DFT results

* tetragonal FeNiAl$_{2}$ intermetallic in P4/mmm, #123, neutral Fe vacancy, Fe-rich: r2SCAN formation energy 0.72 eV
* 3R-molybdenum disulfide: HSE06+D3 theoretical band gap 1.24 eV
* trigonal cesium yttrium copper selenide (Cs$_{5}$Y$_{6}$CuSe$_{12}$) in P321, #150: r²SCAN+rVV10 formation energy -1.93 eV per atom
* tetragonal gadolinium iridium antimonide (Gd$_{5}$IrSb$_{4}$) in I4/m, #87, (001) surface plane: r²SCAN+rVV10 surface energy 0.72 J/m²
* monoclinic Al$_{7}$LiN$_{6}$O$_{2}$ in P2/m, #10: r2SCAN shear modulus 99 GPa, Young's modulus 249 GPa
* tetragonal calcium tungsten oxide (Ca$_{9}$W$_{2}$O$_{9}$) in I4/mmm, #139, (001) surface plane: r2SCAN surface energy 0.70 J/m²
* hexagonal silver rhenium nitride (AgReN$_{2}$) in P$\bar{6}$m2, #187: HSE06 theoretical band gap 1.15 eV
* triclinic osmium tetraphosphide (OsP$_{4}$) in P$\bar{1}$, #2: r²SCAN+rVV10 density 6.43 g/cm³, cohesive energy 4.81 eV/atom; vs observed: OsP4 (r (CdP4 type), P21/c): density = 6.78 g/cm³ (298 K, X-ray density)
* monoclinic cuprous oxide (Cu$_{2}$O) in C2/m, #12, (511) surface plane: r²SCAN+U+rVV10 (remark: may be polar) surface energy 1.13 J/m²
* Mg6PtO8 in Cmcm: HSE06 theoretical band gap 4.44 eV
* trigonal Al$_{10}$F$_{2}$MgNa$_{2}$O$_{16}$ in P3m1, #156: r2SCAN volume 11.4 Å³ per atom
* cubic niobium (Nb) in Im$\bar{3}$m, #229, treated as non-magnetic: r2SCAN volume 18.0 Å³ per atom; vs observed: Nb (Im-3m): volume = 18.07 Å³/atom (diffraction)
* Na10H(CH3)(CN2)4 in P-1: HSE06 theoretical band gap 4.85 eV
* Ti3Ta18Nb3Hg5Cd in Cm: r2SCAN density 14.31 g/cm³, energy above competing phases 52 meV/atom, cohesive energy 5.98 eV/atom, states at Fermi level 1.02 per eV per atom
* monoclinic BiCu$_{2}$S$_{4}$Sb in P2$_{1}$/m, #11, (001) surface plane: r²SCAN+D4 ionization energy 4.41 eV
* cubic PtTlBi intermetallic in F$\bar{4}$3m, #216, (111) surface plane: r²SCAN+rVV10 surface energy 0.61 J/m²